DFT results

Within SevenNet-0 (machine-learned potential), GeTiO4 in P-6m2 is found to have a volume of 23.1 Å³/atom.

Within PBE, Y2RhZn in P4/mmm (-1.5% biaxial strain in the (001) plane) is found to have a volume of 21.3 Å³/atom.

Within PBE+D3(BJ), ScSbSe2Te in R3m (uniaxially strained by +1.5% along [1-100]) is found to have a volume of 26.4 Å³/atom.

HfZr2TiN4 in C2/m (uniaxially strained by -1% along [001]) was studied in PET-MAD-S 1.6 (machine-learned potential), where its volume equals 11.4 Å³/atom.

Al4SbAs3 in P-43m was studied in PBE, where its volume equals 25.1 Å³/atom.

Within r2SCAN, Pu2C3-type Lu2C3 in I-43d is found to have a volume of 12.8 Å³/atom.

Within rigid-ion Morse (force field), Ba4ZrTiSn2O12 in I4/mmm (-1% biaxial strain in the (100) plane) is found to have a volume of 13.7 Å³/atom.

MgZnCl4 in C2/m was studied in PBEsol+D3, where its volume equals 20.7 Å³/atom.

ZrTi2N3 in Immm (-1% isotropic strain within the (001) plane) was studied in MACE-MPA-0 (machine-learned potential), where its volume equals 10.4 Å³/atom.

NbCr2AlP4 in Pm (pressure: 6 GPa) was studied in PET-OMat-S (machine-learned potential), where its volume equals 14.2 Å³/atom.

Hf2ZrNbO8 in P-4m2 was studied in PBEsol, where its volume equals 10.7 Å³/atom.

Within r2SCAN, TlPbI3 in Cmcm is found to have a volume of 42.2 Å³/atom. Measurements on it find a volume of 40.81 Å³/atom (diffraction).

Within PET-MAD-S 1.6+D3(BJ) (machine-learned potential), MgZnO2 in P3m1 is found to have a volume of 11.7 Å³/atom.

Ge3Sn3N8 in P-6 (+1.2% isotropic strain within the (0001) plane) was studied in PBE, where its volume equals 15.0 Å³/atom.

Within MACE-MPA-0 (machine-learned potential), TiO2 in Pnma (+3% isotropic strain within the (010) plane) (remark: doubtful) is found to have a volume of 17.9 Å³/atom. In the lab, unstrained TiO2 (P42/mnm) shows a volume of 10.41 Å³/atom (diffraction).

Within rVV10, Ge2SbInTe5 in P3m1 (+2.4% biaxial strain in the (0001) plane) is found to have a volume of 31.8 Å³/atom.

La2ScInO6 in P2_1/c (+1.2% isotropic strain within the (001) plane) was studied in MACE-MPA-0 (machine-learned potential), where its volume equals 14.1 Å³/atom.

Within r2SCAN, LiBiTeO6 in Imma (+1.5% isotropic strain within the (001) plane) is found to have a volume of 15.7 Å³/atom.

Within vdW-DF, WC-type TaN (uniaxially strained by +1.6% along [1-100]) is found to have a volume of 11.3 Å³/atom. Experimentally, unstrained TaN (P-6m2) has a volume of 10.78 Å³/atom (diffraction).

β-Si3N4 was studied in MACE-MPA-0+D3(BJ) (machine-learned potential), where its volume equals 10.4 Å³/atom. Experiment gives Si3N4 (P63/m) a volume of 10.40 Å³/atom (295 K, diffraction).

Within PBE, Pb4Sn3S5Se2 in R3m is found to have a volume of 27.0 Å³/atom.

AlTaO4 in Cmmm (pressure: 9 GPa) was studied in PBEsol, where its volume equals 10.0 Å³/atom. In the lab, AlTaO4 (C2/m) at ambient pressure shows a volume of 11.73 Å³/atom (diffraction).

CdZnS2 in P3m1 (+1% uniaxial strain along [0001]) was studied in SevenNet-l3i5+D3(BJ) (machine-learned potential), where its volume equals 22.3 Å³/atom.

Within WC, A15 Ti3Au is found to have a volume of 16.1 Å³/atom. Measurements on it find a volume of 16.54 Å³/atom (diffraction).